Within MACE-MPA-0 (machine-learned potential), Sm2SbO2 (I4/mmm, #139) is found to have a volume of 21.1 Å³ per atom.
Ti12FeCo3 (C2/m, #12) was studied in MACE-MPA-0 (machine-learned potential), where its volume equals 14.8 Å³ per atom.
Ca3RhCu (Pmmn, #59) was studied in r²SCAN, where its volume equals 25.4 Å³ per atom.
Ti4Ru2NiPtBi4 (I-4, #82) was studied in PBEsol, where its volume equals 19.6 Å³ per atom.
Within WC, body-centered cubic elemental sodium is found to have a volume of 36.3 Å³ per atom. In experiments on it, the volume is 37.71 Å³/atom (5 K, diffraction).
Within HSE06, LaY3Ag2 (P4/mmm, #123) is found to have a volume of 28.3 Å³ per atom.
TiIrZnGa (F-43m, #216) was studied in PBEsol, where its volume equals 14.2 Å³ per atom.
Ta3Nb2C5 (Immm, #71) was studied in r2SCAN+rVV10, where its volume equals 11.1 Å³ per atom.
Within SevenNet-l3i5 (machine-learned potential), MnAlSi (P4/nmm, #129) is found to have a volume of 14.0 Å³ per atom.
Zr3Pt3AlGa2 (Amm2, #38) was studied in PBEsol, where its volume equals 17.3 Å³ per atom.
Within PBEsol, TaPt5 (C2/m, #12) is found to have a volume of 15.3 Å³ per atom.
Pd5InSe (P4/mmm, #123) was studied in PBEsol, where its volume equals 16.1 Å³ per atom.